First-principles data

According to AM05, trigonal CrTiSb2 [P-3m1, #164] has an average vF of 2.267 10⁵ m/s and a max. atomic spin moment ms of 2.378 μB. According to rev-vdW-DF2, cubic SnKCsCl6 [F-43m, #216] (uniaxial [001] strain of -1.6%) has a conduction-band effective mass of 0.46 m₀. According to PBE+U, tetragonal In10NiGd2 [I4/mmm, #139] has a lattice parameter a of 4.639 Å and a unit-cell edge length c of 32.51 Å. At the LDA level, orthorhombic AlB7P8 [Imm2, #44] shows a calculated bandgap of 0.5 eV. At the PBE level, orthorhombic Ni2CoLa2 [Cmce, #64] shows an E_form of -0.2 eV atom⁻¹. In the lab, unstrained InP (zinc blende, F-43m) shows a highest zone-centre phonon of 305 cm⁻¹ (single crystal, 300 K, Raman scattering). At the PBE level, zinc-blende InP [F-43m] (-1% uniaxial strain along [110]) (remark: without LO-TO splitting) shows a highest phonon wavenumber at q = 0 (without LO–TO splitting) of 293 cm^-1. At the PET-OMAD-S (machine-learned potential) level, rock-salt LaP [Fm-3m] (+3% biaxial strain in the (001) plane) shows a strain energy per atom of 22.13 meV atom⁻¹ and an average in-plane normal stress (+ tensile, − compressive) of 4.219 GPa. At the LDA level, tetragonal BeTeO4 [I-4, #82] shows a conduction-band effective mass of 0.59 m₀. According to MACE-MPA-0 (machine-learned potential), NbAg [P63/mmc] has an E_form of 1.1 eV atom⁻¹. According to PET-OMAD-S (machine-learned potential), InAuS3 [C2/c] (remark: without LO-TO splitting) has a highest phonon wavenumber at q = 0 (without LO–TO splitting) of 339 cm^-1. According to PBE+U, MnHg2F6 [P42/mnm] has a max. atomic spin moment ms of 4.660 μB. According to PBEsol, trigonal AlGaInP3 [P3m1, #156] (under biaxial strain of +1% in the (0001) plane) has a calculated Eg^dir of 1.005 eV. According to LDA, monoclinic Ge2SiN4 [Pm, #6] has a calculated bandgap of 2.9 eV. According to r2SCAN+D3(BJ), tetragonal InTlTe5 [I-4, #82] (33% unlike-species pairs, I-4 ordering) (remark: doubtful: it includes the strain energy of another functional's geometry) has an E_form of -0.2 eV atom⁻¹. According to r2SCAN, a sheet of InBiTe3 has an average in-plane Young's modulus Y2D of 56.96 N/m. According to PBE, lithium niobite (NbLiO2) (under biaxial strain of -0.5% in the (0001) plane) (remark: without LO-TO splitting) has a highest phonon wavenumber at q = 0 (without LO–TO splitting) of 692 cm^-1.